First-principles data

## δ-hafnium mononitride
OFR2 results
v_L: 6.03 km/s
transverse sound speed c_T: 3.40 km/s
characteristic Debye temperature Θ: 491 K
experiment: Debye temperature = 291 K (NaCl type, 298 K, diffraction, X-ray Debye-Waller factors)

## orpiment (diarsenic trisulfide)
r2SCAN+D3 results
v_L: 3.33 km/s
transverse sound speed c_T: 1.98 km/s
characteristic Debye temperature Θ: 209 K
experiment: As2S3 (amorphous): longitudinal speed of sound = 2.6 km/s (298 K), transverse speed of sound = 1.49 km/s (290 K), Debye temperature = 165 K (low-temperature limit)

## CeNi₂Al₃ (P6/mmm)
BLYP results
v_L: 5.59 km/s
transverse sound speed c_T: 3.22 km/s
characteristic Debye temperature Θ: 413 K

## InN (indium(III) nitride)
SCAN results
v_L: 5.61 km/s
transverse sound speed c_T: 2.88 km/s
characteristic Debye temperature Θ: 385 K
experiment: Debye temperature = 660 K (wurtzite, calorimetric, calorimetry)

## tetragonal lithium yttrium fluoride
PBEsol results
v_L: 5.64 km/s
transverse sound speed c_T: 2.85 km/s
characteristic Debye temperature Θ: 413 K

## fluorite-type cobalt disilicide (Fm-3m)
r2SCAN+rVV10 results
v_L: 7.77 km/s
transverse sound speed c_T: 3.96 km/s
characteristic Debye temperature Θ: 566 K
experiment: Debye temperature = 510 K

## hcp Sc (P63/mmc)
AM05 results
v_L: 5.70 km/s
transverse sound speed c_T: 3.30 km/s
characteristic Debye temperature Θ: 379 K
experiment: longitudinal speed of sound = 5.57 km/s, transverse speed of sound = 3.07 km/s (polycrystal, transducer transit time), Debye temperature = 360 K (low-temperature value)

## EuIr₂Si₂ (I4/mmm)
vdW-DF-cx results
v_L: 5.02 km/s
transverse sound speed c_T: 2.97 km/s
characteristic Debye temperature Θ: 382 K
experiment: Debye temperature = 270 K (single crystal, calorimetric, low-temperature specific heat)